Computed values

Within r2SCAN, α-GaN is found to have an arithmetic mean of the Voigt and Reuss shear moduli of 111.7 GPa, a Young's modulus (Voigt–Reuss–Hill average) of 281.2 GPa, a C11 of 358.5 GPa, a C12 of 132.3 GPa, a C13 of 94.46 GPa and a C33 of 390.3 GPa. When it is measured, the shear modulus is 120 GPa (isotropic average), the Young's modulus is 305 GPa (hexagonal, Voigt average of measured single-crystal stiffnesses), the C11 is 390 GPa (wurtzite), the C12 is 145 GPa (single crystal, 300 K), the C13 is 106 GPa (single crystal, 300 K) and the C33 is 398 GPa (wurtzite).
Within SevenNet-0 (machine-learned potential), SnGeSi6 in Pmm2 (+1.5% shear strain between [010] and [001]) is found to have a lowest zone-centre optic mode frequency (negative when imaginary) of 78.84 cm⁻¹.
Within WC, TaMoIr2 in I-4m2 is found to have a DOS near E_F (about ±0.2 eV) of 0.883 states/eV per atom and an average Fermi velocity of 4.074 10⁵ m/s.
Within HSE06, AgCuHgSnS4 in I-4, No. 82 is found to have an enthalpy of formation of -0.37 eV per atom.
Ti2Pt2NiCuAl2 in P-4m2 (at 5 GPa) was studied in r2SCAN, where its lowest zone-centre optic mode frequency (negative when imaginary) equals 35.76 cm⁻¹.
Within MS2, Cd2MnI2Cl4 in C2/m, No. 12 (remark: doubtful: it includes the strain energy of another functional's geometry) is found to have a mixing energy relative to Cd2MnI6 and Cd2MnCl6 in the P-31m structure of -0.027 meV per atom.
Within r2SCAN, beta-Mg2Si ((111) in-plane biaxial strain of -1%) is found to have a volume of 20.8 A^3/atom. In experiments on unstrained Mg2Si (Fm-3m), the volume is 21.22 Å³/atom (diffraction).
Within LDA, W2SiP in P4mm, No. 99 is found to have a DOS near E_F (about ±0.2 eV) of 0.278 states/eV per atom and an average Fermi velocity of 6.281 10⁵ m/s.
Within r2SCAN, Mg2Pt4Pd2B in I4/mmm, No. 139 is found to have a volume of 14.6 A^3/atom.
Within HSE06, ZrRuI6 in P31m, No. 157 is found to have a calculated VBM–CBM gap of 2.34 eV.
NbNiSn in P63/mmc was studied in N12-SX, where its DOS near E_F (about ±0.2 eV) equals 0.347 states/eV per atom.
Within PET-MAD-S 1.6 (machine-learned potential), CaZnPH in R-3m is found to have a lowest zone-centre optic mode frequency (negative when imaginary) of 93.75 cm⁻¹.